[r2SCAN meta-GGA] monoclinic Ge₇Si₃ in Cm, No. 8, substitutional P on the Si site (site 1 of 3), site fraction 1/9: unit cell dimension a = 13.10 Å, lattice constant b = 3.968 Å, c = 9.672 Å, mean distance between the dopant and its 4 nearest neighbours = 2.413 Å, volume change per atom = -0.113 %
[GGA-PBEsol] Fe6Co3PtNi2 in P4/mmm, Pd substituting for Ni, 12.5% Pd: unit cell dimension a = 2.655 Å, c = 19.55 Å, mean distance between the dopant and its 12 nearest neighbours = 2.591 Å, volume change per atom = 0.859 %
[GGA-PBEsol] tetragonal CeRu₂Ge₂ (cerium ruthenium germanide) in I4/mmm, No. 139: unit cell dimension a = 4.224 Å, c = 9.878 Å [measured: a = 4.269, c = 10.048 Å (polycrystal, X-ray diffraction)]
[r2SCAN meta-GGA] tetragonal BaMgAg intermetallic in I4/mmm, No. 139: unit cell dimension a = 4.752 Å, c = 16.89 Å, crystal density = 4.693 g cm⁻³, avg. NN distance r_NN = 3.122 Å, minimum atomic pair distance r_min = 2.902 Å
[r2SCAN meta-GGA] hexagonal Sr₅Bi₃ intermetallic in P6₃/mcm, No. 193: unit cell dimension a = 9.731 Å, c = 7.571 Å [measured: a = 9.63, c = 7.63 Å (Mn5Si3 type, X-ray diffraction)]
[r2SCAN meta-GGA] tetragonal Sr₈Pd₅Au intermetallic in I-4, No. 82, substitutional Ag on the Pd site (site 1 of 2), Ag doping level: 5%: unit cell dimension a = 9.458 Å, c = 9.395 Å, mean distance between the dopant and its 8 nearest neighbours = 3.348 Å, volume change per atom = 0.741 %
[r2SCAN meta-GGA] monoclinic Cd₄Se₃Te in Pc, No. 7, substitutional Bi on the Te site, site fraction 1/4: unit cell dimension a = 8.525 Å, lattice constant b = 7.696 Å, c = 8.329 Å, mean distance between the dopant and its 4 nearest neighbours = 2.855 Å, volume change per atom = 0.462 %
[r2SCAN meta-GGA] Zr6PtSb2 in P31m: unit cell dimension a = 7.848 Å, c = 3.713 Å
[r2SCAN meta-GGA] tetragonal Fe₂Co₃Pt intermetallic in P4/mmm, No. 123: unit cell dimension a = 2.834 Å, c = 8.986 Å
[HSE06 hybrid DFT] scheelite-type CaMoO4 in I41/a, Pd substituting for Ca, 1 in 4: unit cell dimension a = 5.202 Å, c = 11.57 Å, mean distance between the dopant and its 8 nearest neighbours = 2.494 Å, volume change per atom = -0.559 %
[r2SCAN meta-GGA] Cu3SbS4 in Pmn21, Mg substituting for Cu (site 1 of 2), 1 in 12: unit cell dimension a = 7.640 Å, lattice constant b = 6.578 Å, c = 6.306 Å, mean distance between the dopant and its 4 nearest neighbours = 2.453 Å, volume change per atom = 2.349 %
[r2SCAN meta-GGA] MoPd3 in I4/mmm: unit cell dimension a = 3.851 Å, c = 8.010 Å, crystal density = 11.61 g cm⁻³, avg. NN distance r_NN = 2.723 Å, minimum atomic pair distance r_min = 2.723 Å
[r2SCAN meta-GGA] orthorhombic Ag₂SnSiTe₄ in Fmm2, No. 42: unit cell dimension a = 8.487 Å, lattice constant b = 10.15 Å, c = 11.89 Å
[r2SCAN meta-GGA] InAlO2 in R-3m, Ge substituting for Al, 1 in 7: unit cell dimension a = 2.906 Å, c = 19.82 Å, mean distance between the dopant and its 6 nearest neighbours = 1.923 Å, volume change per atom = 3.064 %
[r2SCAN meta-GGA] orthorhombic Al₄P₂AsSb in Amm2, No. 38: unit cell dimension a = 4.029 Å, lattice constant b = 8.064 Å, c = 11.41 Å
[r2SCAN meta-GGA] rhombohedral Mg₄Au₂Zn intermetallic in R-3m, No. 166, substitutional In on the Zn site, site fraction 1/7: unit cell dimension a = 4.589 Å, c = 22.05 Å, mean distance between the dopant and its 14 nearest neighbours = 3.039 Å, volume change per atom = 0.957 %